{"formula": "Ba3Al3Si2Ge", "sg": "R32", "xc": "optB88-vdW", "remark": "doubtful: it includes the strain energy of another functional's geometry", "formation energy per atom [eV atom⁻¹]": -0.52}
{"formula": "TiW₄", "sg": "C2/m", "xc": "PET-OMat-S (machine-learned potential)", "formation energy per atom [eV atom⁻¹]": -0.07}
{"formula": "TaAsO", "sg": "P2₁/c", "xc": "r²SCAN", "minimum interatomic distance [Å]": 1.979}
{"formula": "LaRhAs", "sg": "I4₁md", "case": "Si incorporated on the As sublattice (SiAs), doped with 25% silicon", "xc": "revTPSS", "electronic density of states near the Fermi level (within about 0.4 eV) [states/eV per atom]": 0.581}
{"formula": "RuCuAl4", "sg": "I422", "xc": "PBEsol", "lattice parameter a [Å]": 5.939, "cell parameter along the c axis [Å]": 5.114, "density [g/cm³]": 5.019, "average nearest-neighbour interatomic distance [Å]": 2.541, "minimum interatomic distance [Å]": 2.541}
{"formula": "full-Heusler Ni₂MnSn", "case": "Sb incorporated on the Sn sublattice (SbSn), doped with 25% antimony", "xc": "RPBE", "electronic density of states near the Fermi level (within about 0.4 eV) [states/eV per atom]": 0.619, "spin polarization near the Fermi level [%]": -25.24, "total spin magnetic moment of the cell [μ_B]": 15.82, "max. atomic spin moment m_s [μ_B]": 3.515}
{"formula": "W₂MoS₃Se₃", "sg": "Cm", "xc": "PET-OMat-S+D3(BJ) (machine-learned potential)", "bulk modulus [GPa]": 56}
{"formula": "FeNiB", "sg": "Ima2", "case": "(010) surface, 5.0 Å film", "xc": "LDA", "electronic density of states near the Fermi level (within about 0.2 eV) [states/eV per atom]": 0.978, "spin polarization near the Fermi level [%]": -53.76, "max. atomic spin moment m_s [μ_B]": 2.722}
{"formula": "rutile ruthenium(IV) oxide", "case": "neutral O monovacancy (VO), Ru-rich case, periodic cell with 24 atoms", "xc": "optB88-vdW", "remark": "doubtful: it includes the strain energy of another functional's geometry", "formation energy [eV]": 1.98}
{"formula": "ordered MoS₁.₅Se₀.₅", "sg": "Cm", "case": "two-dimensional (2D) nanosheet, thickness 1 layer", "xc": "rev-vdW-DF2", "hole effective mass m_h* harmonically averaged over directions [m_0]": 0.621}
{"formula": "NiCuAl₂", "sg": "P4/mmm", "xc": "PBE", "cell volume per atom [Å3/atom]": 12.7}
{"formula": "lanthanum zirconate pyrochlore", "lab value": "formation enthalpy -4102 kJ/mol (powder, 298 K, high-temperature oxide melt drop solution calorimetry)", "xc": "PBE", "formation energy per atom [eV atom⁻¹]": -3.51}
{"formula": "RuNiAl2", "sg": "P4/mmm", "case": "(110) surface, 6.3 Å film", "xc": "PBEsol", "work function [eV]": 4.86}
{"formula": "Ru₄Pb₄O₁₃", "sg": "I4̄m2", "case": "neutral Pb monovacancy (VPb), 42-atom supercell, referenced to the pure elements", "xc": "PBEsol", "formation energy [eV]": 2.01}
{"formula": "ZnO", "case": "(10-10) film, about 8 Å thick, with Te for the outermost O", "xc": "PBEsol", "work function [eV]": 3.53}
{"formula": "TaMo₂Cu₂Al₆", "sg": "Cm", "case": "neutral Al monovacancy (VAl) (next to 6 Al, 2 Cu, 3 Mo and 1 Ta), 33-atom supercell, referenced to the pure elements", "xc": "AM05", "remark": "doubtful: it includes the strain energy of another functional's geometry", "formation energy [eV]": 2.74}